DFT results

diamond (carbon), +1% biaxial strain in the (111) plane, other dimensions held by GW (G0W0@PBE) => calculated minimum direct energy gap 7.256 eV; vs expt.: unstrained C (diamond, Fd-3m): smallest direct gap = 7.4 eV (300 K)
monocalcium silicate (Pm-3m, #221), on the lattice of PbSiO3 by GW (G0W0@LDA) => calculated minimum direct energy gap 4.840 eV
ZrTiO4 (I-4m2) by HSE06 => calculated minimum direct energy gap 4.075 eV; vs expt.: ZrTiO4 (alloy, Pbcn): band gap = 3.65 eV (diffuse reflectance at room temperature)
Mg3CdZn2O6 (Cm), +2% biaxial strain in the (001) plane by PBE0@PBE => calculated minimum direct energy gap 3.616 eV
ordered Zn0.5Cd0.5S0.5Se0.5 (Pm, #6), +2% uniaxial strain along [010] by HSE06@PBE => calculated minimum direct energy gap 1.862 eV; vs expt.: Zn0.5Cd0.5S0.5Se0.5 (wurtzite, P63mc): band gap = 2.45 eV (film, 300 K, optical transmission)
K2HF (P4/mmm, #123) by GW (G0W0@PBE) => calculated minimum direct energy gap 7.207 eV
ordered ScGa0.5Al0.5O3 (Cm, #8) by PBE => calculated minimum direct energy gap 2.930 eV
zirconium(IV) selenide (P-3m1, #164) by HSE06 (remark: doubtful: the step to a band edge, which was taken from another method's bands, may not hold here) => calculated minimum direct energy gap 1.682 eV; vs expt.: smallest direct gap = 1.61 eV